First-principles data

[r²SCAN+U shifted to the HSE06 gap] FeIn2AlO6 in R3, No. 146: refractive index at 589 nm (E ⊥ c) = 2.11, refractive index n_c at 589 nm = 2.04
[r²SCAN+rVV10] K4CaBr6 in R-3c: E_f = -2.07 eV per atom
[r2SCAN] BaCaMgAl in F-43m, No. 216: interband contribution to ε_2 at 3 eV = 5.4, interband contribution to ε_2 at 5 eV = 2.9
[r2SCAN] FePd2Pt5 in I4/mmm: lightness in the CIE L*a*b* color space = 88, CIELAB a* = 1, CIELAB b* (+ yellow, − blue) = 1, chroma in the CIE L*a*b* colour space = 1
[r²SCAN+U] Na2LaCeTi4O12 in C2: mean Bader atomic volume of sodium = 8.1 Å3, mean Bader atomic volume of lanthanum = 17.2 Å3, mean Bader atomic volume of cerium = 16.7 Å3, mean Bader atomic volume of titanium = 6.6 Å3, mean Bader atomic volume of oxygen = 12.7 Å3
[r²SCAN+rVV10 shifted to the HSE06 gap] RbSCl3 in P-1: n (λ = 589 nm, E at 39° to b) = 1.59, principal index of refraction at λ = 589 nm with vibration direction 50° from c = 1.98, RI at 589 nm (vibration direction 36° from a) = 2.11
[r²SCAN+rVV10] HTeO3 in Pna21: 1s orbital population per H atom (occupied states) = 0.3, occupied H 1s band centre relative to the VBM = -6.69 eV, 5s orbital population per Te atom (occupied states) = 1.1, occupied Te 5s band centre relative to the VBM = -8.98 eV, 5p orbital population per Te atom (occupied states) = 1.6, occupied Te 5p band centre relative to the VBM = -5.41 eV
[r2SCAN] Sc5CuIn3 in P63/mcm: 3d-projected local density of states at the Fermi level per eV per scandium atom = 0.95, 3d-projected local density of states at the Fermi level per eV per copper atom = 0.19, 5s-projected local density of states at the Fermi level per eV per indium atom = 0.009, 5p-projected local density of states at the Fermi level per eV per indium atom = 0.52
[HSE06] Zn2Mn3O8 in Pmn2_1, No. 31: computed band-gap energy = 3.17 eV
[r2SCAN] Au5As in P4/mmm, No. 123: unscreened intraband plasma energy = 7.25 eV, energy of the lowest-lying plasmon = 10.57 eV, plasmonic quality factor −ε_1/ε_2 at 633 nm = 1.4, solar absorptance at zero transmittance = 25 %, light transmittance τ_v of a 10 nm layer = 33 %, width of the energy range where the principal components of Re ε differ in sign = 0.00 eV
[r2SCAN] Ni5ZnGa2 in I4/mmm, No. 139: electric field gradient V_zz at Zn = 1.83 ×10²¹ V/m², (V_xx − V_yy)/V_zz at the Zn site = 0.00, magnitude of C_Q(Zn) = 5.39 MHz, frequency of the uppermost Zn NQR line = 1.62 MHz, electric field gradient V_zz at Ga = -1.38 ×10²¹ V/m², (V_xx − V_yy)/V_zz at the Ga site = 0.00
[r2SCAN] Cu2ZnAl in P4/mmm, No. 123: (ρλ)_max (worst transport axis) = 9.94 ×10⁻¹⁶ Ω m²
[r2SCAN] Au2CuIn in I-4m2, No. 119: average interband ε₂ between 800 and 2500 nm = 35
[HSE06] CdTcF6 in R-3, No. 148: computed E_g^dir = 4.99 eV
[r2SCAN] HfPt5Zn2 in I4/mmm, No. 139: 5d orbital population per Hf atom (occupied states) = 2.9, mean energy of the filled hafnium 5d states measured from the Fermi level = -3.74 eV, 5d orbital population per Pt atom (occupied states) = 9.1, mean energy of the filled platinum 5d states measured from the Fermi level = -3.47 eV, 3d orbital population per Zn atom (occupied states) = 10, mean energy of the filled zinc 3d states measured from the Fermi level = -7.33 eV
[r²SCAN+U] NiSn2F6 in C2/c, No. 15: electron effective mass = 1.70 m_0
[r²SCAN+rVV10] C6I2F4 in P21/c: Bader partial charge averaged over C sites = 0.37 e, Bader partial charge averaged over I sites = 0.26 e, Bader partial charge averaged over F sites = -0.68 e
[r2SCAN] NdP in Fm-3m, No. 225: Bader partial charge averaged over Nd sites = 1.73 e, Bader partial charge averaged over P sites = -1.73 e
[r²SCAN+rVV10] Ga2Te3 in Cm, No. 8: computed band-gap energy = 0.00 eV; vs expt.: Ga2Te3 (F-43m): band gap = 1.08 eV (optical absorption edge)
[r²SCAN+rVV10 shifted to the HSE06 gap] SnClF in Pnma, No. 62: refractive index along the a axis at 589 nm = 2.05, real part of the refractive index for E ∥ b at 589 nm = 2.01, refractive index n_c at 589 nm = 2.13
[r²SCAN+rVV10] GeSi2As3 in C2/m, No. 12: a-axis hole mass m_h,a = 0.26 m_0, b-axis hole effective mass = 0.75 m_0, hole effective mass m_h* normal to the (001) plane = 14 m_0
[r²SCAN with spin–orbit coupling] HfNb3O6 in R-3: spin splitting of the valence band = 0.00 meV, linear spin-splitting coefficient for holes = 0.00 eV Å, conduction band spin-splitting energy = 0.00 meV, CB spin-splitting coefficient α = 0.00 eV Å
[r2SCAN] Mg2Ag7ZnSb2 in Cmmm, No. 65: interband contribution to ε_2 at 3 eV = 13, interband contribution to ε_2 at 5 eV = 4.7
[r²SCAN+U+rVV10] LiTl3Mn2Cl8 in P-3m1, No. 164: mean local plus induced spin moment per Mn atom = 5 Bohr magnetons